Simulation summary

## Cs$_4$HfIn$_4$SiP$_8$ in I222
HSE results
calculated min. direct gap: 2.44 eV

## tetragonal Cu2 S4 Ti1 Zn1 in I-4
HSE results
calculated min. direct gap: 2.21 eV
crystallographic density D$_x$: 3.97 g/cm^3
E$_{compound}$ − E$_{competing}$ phases: 52 meV atom⁻¹

## CuVMo$_3$S$_8$ in R3m
HSE results
calculated min. direct gap: 0.45 eV

## Rb$_2$CuNbTe$_4$ in Fddd
HSE results
calculated min. direct gap: 1.59 eV
calculated E$_g$ (with SOC): 1.19 eV

## Bi4Ge3O12 in I-43d
HSE results
calculated min. direct gap: 4.99 eV
experiment: band gap 4.1 eV (eulytite, 298 K, approximate value)

## Y$_3$AuO$_6$ in C2/m
HSE results
calculated min. direct gap: 3.74 eV

## HoAgTi$_2$O$_6$ in Pm
HSE results
remark: 4f levels left out
calculated min. direct gap: 2.92 eV
calculated E$_g$ (with SOC): 2.88 eV

## Na$_3$Y$_4$AgSe$_6$S$_2$ in P3m1
HSE results
calculated min. direct gap: 2.68 eV
calculated E$_g$ (with SOC): 1.71 eV

## Cd$_2$GaTaN$_4$ in I$\bar{4}$2m
HSE results
calculated min. direct gap: 2.71 eV

## Sn$_2$SeS$_3$ in R$\bar{3}$m
HSE results
calculated min. direct gap: 1.53 eV

## LiBaAl$_3$N$_4$ in P$\bar{1}$
HSE results
calculated min. direct gap: 3.76 eV

## PtZnAl$_4$As$_4$ in I$\bar{4}$
HSE results
calculated min. direct gap: 1.41 eV

## double perovskite LiLa$_2$NbO$_6$
HSE results
calculated min. direct gap: 5.23 eV
calculated E$_g$ (with SOC): 5.16 eV
crystallographic density D$_x$: 6.10 g/cm^3
E$_{compound}$ − E$_{competing}$ phases: 12 meV atom⁻¹

## CsNbTeO$_6$ in P4$_1$22
HSE results
calculated min. direct gap: 3.85 eV
crystallographic density D$_x$: 5.45 g/cm^3
E$_{compound}$ − E$_{competing}$ phases: -84 meV atom⁻¹

## Y$_2$ThSiON$_4$ in Fmm2
HSE results
calculated min. direct gap: 2.66 eV
calculated E$_g$ (with SOC): 2.67 eV

## TiGe$_2$O$_6$ in P4$_2$/mnm
HSE results
calculated min. direct gap: 3.27 eV

## Y$_2$SeS$_2$ in Pnma
HSE06+D3 results
calculated min. direct gap: 1.19 eV
calculated E$_g$ (with SOC): 1.12 eV
crystallographic density D$_x$: 5.00 g/cm^3
E$_{compound}$ − E$_{competing}$ phases: -4 meV atom⁻¹

## monoclinic Fe1 Mg1 N4 Si2 in Pc
HSE results
calculated min. direct gap: 3.53 eV

## Y2AlVO6 in P21/c
HSE results
calculated min. direct gap: 2.97 eV
calculated E$_g$ (with SOC): 2.87 eV

## In4Se3S3 in P3m1
HSE results
calculated min. direct gap: 1.37 eV

## PbSi$_2$O$_5$ in Pnna
HSE results
calculated min. direct gap: 5.60 eV
crystallographic density D$_x$: 4.91 g/cm^3

## SrCaSiO4 in P21/c
HSE results
calculated min. direct gap: 6.51 eV

## Sn2P2Se6 in R-3
HSE results
calculated min. direct gap: 1.76 eV
experiment: Sn2P2Se6 (Pc): band gap 2.0 eV (77 K)

## LiInSeS in P$\bar{3}$m1
HSE results
calculated min. direct gap: 1.88 eV